DFT results

Task: estimate the optB88-vdW//rev-vdW-DF2 result for the step in which adsorbed Si2H6 and adsorbed I react to give adsorbed SiH3SiH2 and adsorbed HI on Cu(111) (remark: the same calculation in rev-vdW-DF2 missed its lab check; an adsorbate has partly split; close to its periodic image, so may depend on the cell's size; only an estimate, as no saddle converged).
Answer: barrier height from the separately adsorbed reactants 1.57 eV

Task: estimate the B2GP-PLYP-D3(BJ)//ωB97X-D3(BJ) result for the gas-phase ion-pair formation e⁻ + SiH3(nBu) → SiH3⁻ + nBu⁺ (rearranged) + e⁻ (remark: not checked against measurements).
Answer: minimum energy thermochemically required for the reaction at 0 K 9.35 eV

Q: What does r2SCAN meta-GGA give for the (111) cubic Ag surface in Fm-3m, no. 225 (16.6 Å slab model cut between planes separated by 2.37 Å, atomic positions optimized in a (1×1) cell)?
A: The work function φ is 4.38 eV.
As measured, it has a work function of 4.72 eV (fcc, (111) face, photoelectric measurement).

Q: What does harmonic transition-state theory on optB88-vdW//rev-vdW-DF2 give for scission of surface-bound CHCHCHC into surface-bound CHCHC and CH on the Al/Sc termination of Al3Sc(111) (remark: the same calculation in rev-vdW-DF2 missed its lab check on barriers; a much lower path may exist)?
A: The log10 of the rate constant of the forward reaction in s⁻¹ at 200 °C is -0.8, the log10 of the rate constant of the forward reaction in s⁻¹ at 300 °C is 1.6, the log10 of the rate constant of the forward reaction in s⁻¹ at 400 °C is 3.3 and the log10 of the site-normalized backward rate constant in s⁻¹ at unit coverages, 300 °C is 5.0.

Task: estimate the ωB97M-V//ωB97X-D3(BJ) result for the CoF + F channel of gas-phase CoF2 dissociation (remark: not checked against measurements; a ground state's spin is unsure; spin-contaminated).
Answer: 0 K bond dissociation energy 5.25 eV

Task: estimate the rev-vdW-DF2 on r²SCAN+rVV10 geometries result for single chromium adatom on suspended monolayer WSe2 (1H polytype) without defects (remark: not checked against measurements; assumes that the spin changes freely).
Answer: through-sheet diffusion barrier from where the atom lands 1.99 eV

Task: estimate the r²SCAN+rVV10 result for polar orthorhombic (Pca21) HfO2 with Sc on 6.25% of the cation sites, compensating vacancies on 1.56% of the O sites and uncompensated vacancies on 3.12% of the O sites (stress-free, one quasi-random Hf30Sc2O61 cell, uniform polarization reversal through the tetragonal structure) (remark: not checked against measurements).
Answer: polarization switching barrier 64.5 meV per formula unit, ΔE between final and initial polarization states, E_final − E_initial, with dopants kept on their original sites 14.4 meV per formula unit and spontaneous polarization P_s (half the switched charge along c) 49.9 μC/cm2

Task: estimate the HSE06 hybrid DFT result for interstitial B in monoclinic HfO2 in P21/c (net spin 0 μB at charge +3 and 1 μB at charge +2, in a metastable form at charge +3) (remark: one charge is never the lowest (negative U); from an extrapolated curve; such values missed their lab check).
Answer: E_rel (q = +2, from the q = +3 geometry) 1.59 eV and Huang–Rhys factor for lattice relaxation after the charge-state change +3 → +2, evaluated in charge state +2 34

Q: What does ωB97X-D3(BJ) give for the activated complex through which H2O oxidatively adds to RhCl(PF3)2 in the gas phase to yield RhH(OH)Cl(PF3)2 (reaction path with spin multiplicity 1)?
A: The breaking oxygen–hydrogen bond distance is 1.62 Å, the Mayer bond index of the breaking O···H bond is 0.25, the interatomic distance R(Rh-O) of the incipient bond is 2.00 Å, the Mayer bond index for the forming Rh-O bond is 0.72, the interatomic distance R(Rh-H) of the incipient bond is 1.54 Å and the Mayer bond index for the forming Rh-H bond is 0.73.

Task: estimate the r2SCAN meta-GGA result for an O atom (bonded to 3 In; 3.28 Å from the defect) at an O vacancy holding two H (charge +2; as one H on metal and a hydroxyl; the missing O was bonded to 2 In, 1 Ga and 1 Zn; nearest metals Zn at 1.9 Å, In at 2.2 Å, Ga at 2.4 Å, In at 2.6 Å and Zn at 3.2 Å) in amorphous phase of In-Ga-Zn-O with 2:1:2 cation stoichiometry (remark: not checked against measurements; a learned potential made the glass; without the cell's charged background, about 0.2 eV higher per unit of positive charge; with the core hole its sign may differ).
Answer: O 1s binding energy shift in the initial-state approximation, relative to the O mean in the pristine film -0.14 eV and initial-state ΔBE(O 1s) vs. the same atom without the defect 0.23 eV

Task: estimate the ωB97M-V/SMD//B3LYP-D4 result for the third transition state in the aqueous cleavage of the Si-N bond of Si(NH2)(OH)2-N(SiH3)2 (a cluster model of silicon nitride) by HF with H3O⁺ (3 further explicit waters, etchant at 1 mol/L, its parts already together, associative path; at this point: Si-N breaks).
Answer: bond order (Wiberg) of the Si–N linkage to the departing fragment 0.21, IAO charge on the central Si atom 1.93 e and IAO-derived partial atomic charge on the N being displaced -1.13 e

Task: estimate the DFT-LDA result for Ge-doped monoclinic Hf0.5Zr0.5O2 (P21/c) with 6.25% of cation sites substituted (-1% biaxial strain relative to the polar phase's (001) plane, lowest-energy orientation for this phase, one Hf15Zr15Ge2O64 SQS cell) (remark: not checked against measurements).
Answer: pseudocubic short-axis length 4.927 Å, pseudocubic lattice parameter b_pc, with a_pc ≤ b_pc ≤ c_pc 5.162 Å and longest pseudocubic axis 5.252 Å

Q: What does PBE0-D3(BJ)//ωB97X-D3(BJ) give for the gas-phase dissociative electron attachment e⁻ + SnMe(CF3) → SnMe + CF3⁻ (remark: not checked against measurements)?
A: The minimum energy thermochemically required for the reaction at 0 K is 0.83 eV.

Q: What does HSE06 hybrid DFT give for interstitial Si in CuAu-ordered GaAlAs2 (ordered phase of the alloy) (remark: the guest may have taken a host atom's site)?
A: The d_min(Si–As), q = +4 is 2.37 Å.

Q: What does HSE06-D3(BJ)//r²SCAN+rVV10 give for the reaction [C4H12NSi]* + Mo(C6H6)2 → [C4H12NSi]Mo(C6H6)* + C6H6 at a full inhibitor layer of bis(dimethylamino)dimethylsilane (bound by SiMe2(NMe2)2 + H* → SiC4H12N* + C2H7N; 1.8 per nm²) on OH-terminated amorphous Al2O3 (7.2 OH nm⁻²) (lateral cell area: 1.11 nm²) (remark: not checked against measurements; a structure isn't fully relaxed; one patch of a glass that a learned potential made; the slab has a lower form)?
A: The ΔE_rxn (separated reactants → separated products) is 1.63 eV.

Q: What does HISS give for a Si dangling bond (backed by three N) with added Br near the interface of SiO2 on Si3N4 (at a depth of 2.0 Å in amorphous Si3N4 from interface 1) (remark: one site in one model; the site was built around H, so may be tight; a lower structure may be missing; not checked against measurements)?
A: The DFT reaction energy of passivation against Br2 molecules, E_F at mid-gap in amorphous Si3N4 (negative values exothermic) is -2.61 eV and the passivation reaction energy at the midgap Fermi level of amorphous Si3N4, HBr consumed and 1/2 H2 formed (negative if exothermic) is -2.04 eV.

Q: What does LAK + Landauer transport give for boron at a Σ3 (112)[1-10] symmetrical tilt grain boundary in face-centered cubic iridium (at interstitial sites, 5.52 atoms nm⁻² of solute) (remark: the same calculation in r2SCAN missed its lab check on pure metals' clean boundaries; may not be converged)?
A: The ΔRA relative to the clean boundary is -0.053 fΩ m², the resistance-area product is 0.550 fΩ m², the average reflection probability R is 51.9 % and the Landauer conductance per unit area is 0.9446 ×10¹⁵ S/m².

Q: What does DFT (PBEsol) give for Dy-doped m-Hf0.5Zr0.5O2 (P21/c), 6.25 cat% Dy, with 1.56% compensating O vacancies (0 GPa, Hf15Zr15Dy2O63 quasirandom supercell, single configuration) (remark: not checked against measurements)?
A: The pseudocubic short-axis length is 5.148 Å, the pseudocubic lattice parameter b_pc, with a_pc ≤ b_pc ≤ c_pc is 5.201 Å and the longest pseudocubic axis is 5.310 Å.

Q: What does scalar-relativistic LDA give for the carbon–manganese neutral-atom pair in isolation (lowest state found, E(AB) − E(A) − E(B)) (remark: not checked against measurements)?
A: The E_int at R = 1.4 Å is -5.071 eV.

Task: estimate the r²SCAN+rVV10//rev-vdW-DF2 result for SiHI2 surface species on a CoSi2(111) slab with silicon termination (remark: the same calculation in rev-vdW-DF2 missed its lab check; some starts fell apart, so it may be short-lived).
Answer: ΔE_f (vs. HI(g), SiH4(g), H2(g)) -2.85 eV

Q: What does r²SCAN with semicore states give for an O atom (bonded to 1 In and 2 Ga at 1.86 to 2.13 Å) in amorphous phase of In-Ga-Zn-O with 1:3:2 cation stoichiometry (pristine, quenched model 3) (remark: such values missed their lab check; a learned potential made the glass)?
A: The oxygen-17 quadrupolar coupling C_Q is 3.56 MHz.

Task: estimate the r2SCAN meta-GGA result for orthorhombic LuGe2 in Cmcm, no. 63 (structure optimized with r2SCAN, axes chosen so that b > a > c).
Answer: Fermi velocity averaged over the Fermi surface 8.84 ×10⁵ m/s

Q: What does HSE06 hybrid DFT give for complex of one oxygen vacancy and 2 fluorine atoms near the a-HfO2/a-InGaZnO4 interface (at a depth of 0.0 Å in amorphous HfO2 from interface 1) (remark: one site in one model; includes a wider rearrangement of the stack; a lower structure may be missing; not checked against measurements)?
A: The E_B (positive = exothermic binding) from 2 atomic F, same charge +2 on both sides of the reaction is 5.91 eV, the energy required to remove 2 F as free atoms, with E_F at the VBM of amorphous InGaZnO4 is 5.91 eV, the binding energy of 2 F relative to free atoms (positive = bound), with the Fermi level at midgap of amorphous InGaZnO4 is 5.91 eV and the total detachment energy of 2 F to free atoms, Fermi level at the conduction band edge of amorphous InGaZnO4 is 7.65 eV.

Q: What does ωB97X-D3(BJ) give for gaseous AlH(SH)⁺ (singlet, cation of: hydrido(sulfanyl)aluminium)?
A: The center-to-ligand Al-H separation is 1.546 Å, the distance between Al and S is 2.098 Å and the H–Al–S angle is 179 degrees.